Simulation summary

We ran PBEsol on tetragonal Bi1 Ga1 Ir2 Nb2 [I4̄2d, #122] and found that its heat of formation is -0.35 eV per atom.
When Cs2KVF6 [Fm-3m] is calculated with PBEsol (remark: doubtful: two programs disagree under PBEsol), the largest atomic spin magnetic moment is 1.841 μ_B.
When tetragonal Hg2 Pb1 Te4 Zn1 [P4̄m2, #115] is calculated with r2SCAN+rVV10+SOC (remark: doubtful: the gap is so narrow that the bands may be inverted), the CBM effective mass is 0.16 m₀.
When orthorhombic Ni4 Si4 Y3 [Immm, #71] is calculated with MACE-MPA-0 (machine-learned potential), the heat of formation is -0.79 eV per atom.
We ran SevenNet-0 (machine-learned potential) on rhombohedral Cr3 Te4 [R3̄, #148] and found that its heat of formation is -0.16 eV per atom.
We ran r2SCAN on CoIrAgCu [Pmm2] and found that its calculated band gap Eg is 0.00 eV.
When orthorhombic O3 Te1 [Ama2, #40] is calculated with HSE06+D3, the calculated direct band gap is 2.680 eV and the hole effective mass mh* harmonically averaged over directions is 2.348 m₀.
We ran OFR2 on tetragonal Al4 Ni1 [I4/m, #87] (under biaxial strain of +2.4% in the (001) plane) and found that its density of states within about 0.2 eV of the Fermi energy is 0.423 states/eV per atom.
We ran PET-OMat-S+D3(BJ) (machine-learned potential) on SiHBr3 [P63] (at 2 GPa) and found that its V/N is 24.9 Å3/atom.
We ran HSE06+D3(BJ) on triclinic C₂H₇N₃O₂ [P1̄, #2] and found that its calculated band gap Eg is 5.23 eV.
When tetragonal Mo1 O2 P1 Sr1 [P4/mmm, #123] is calculated with MS-B86bl, the calculated band gap Eg is 0.00 eV.
We ran HSE06 on tetragonal Cu9 Ge1 In2 [P4/mmm, #123] and found that its calculated band gap Eg is 0.00 eV.
We ran GFN1-xTB (tight binding) on W [Fd-3m] (+0.75% biaxial strain in the (001) plane) and found that its energy difference ΔE with respect to the unstrained lattice is 1.291 meV/atom and its mean biaxial stress (tension positive) is 1.309 GPa.
When Ir (under biaxial strain of +3% in the (110) plane) is calculated with HSE06, the calculated band gap Eg is 0.00 eV. Measurements on unstrained Ir (Fm-3m) find a band gap of 0 eV (a metal, no gap).
We ran HSEsol on rhombohedral Cu2 S3 [R3̄m, #166] and found that its density of states within about 0.2 eV of the Fermi energy is 0.465 states/eV per atom.
When triclinic ordered Zn₀.₅Cd₀.₅P₄ [P1̄, #2] is calculated with PBEsol, the V/N is 18.9 Å3/atom.
We ran HSE06 on orthorhombic Cu4 La1 Si4 Y1 [Cmmm, #65] and found that its heat of formation is -0.62 eV per atom.
We ran PET-MAD-S 1.6 (machine-learned potential) on monoclinic ordered WGe₀.₇₅Si₁.₂₅ [Cm, #8] (biaxially strained by +3.6% in the (010) plane, cell otherwise fixed) and found that its energy difference ΔE with respect to the unstrained lattice is 51.94 meV/atom and its mean biaxial stress (tension positive) is 15.42 GPa.
We ran HSEsol on orthorhombic Al1 As1 O4 [C222₁, #20] (under biaxial strain of -1% in the (001) plane) and found that its calculated direct band gap is 6.144 eV.
When trigonal RhC₆N₆H₃ [P3̄1m, #162] is calculated with HSE06, the unit-cell parameter a is 6.714 Å, the c-axis lattice parameter is 5.661 Å, the mass density is 1.969 g/cc, the mean nearest-neighbor separation is 1.223 Å, the minimum first-shell distance around C is 1.149 Å and the maximum distance from C to its first-shell neighbors is 1.149 Å. Experimentally, it has a = 6.56, c = 5.89 Å (trigonal).
We ran PBEsol+DMFT on monoclinic Nb1 S5 W1 [P2₁/m, #11] and found that its largest local d moment surviving at long times in the paramagnet is 0.097 μ_B, its highest instantaneous on-site magnetic moment of the d electrons is 1.656 μ_B and its mass enhancement factor is 1.072.
We ran PET-OMat-S (machine-learned potential) on trigonal Ba3 Fe1 O9 Sn2 [P3̄m1, #164] (uniaxial [112̄0] strain of -1.6%) and found that its energy difference ΔE with respect to the unstrained lattice is 2.170 meV/atom and its stress along the uniaxial loading direction (positive for tension) is -3.032 GPa.
When monoclinic Co7 Ge4 Ni1 [C2/m, #12] is calculated with PBEsol, the V/N is 11.1 Å3/atom.
We ran HSE06 on monoclinic As5 La6 P1 [C2/m, #12] (sheared by +4.5% between the [001] and [010] axes) and found that its density of states within about 0.4 eV of the Fermi energy is 0.059 states/eV per atom.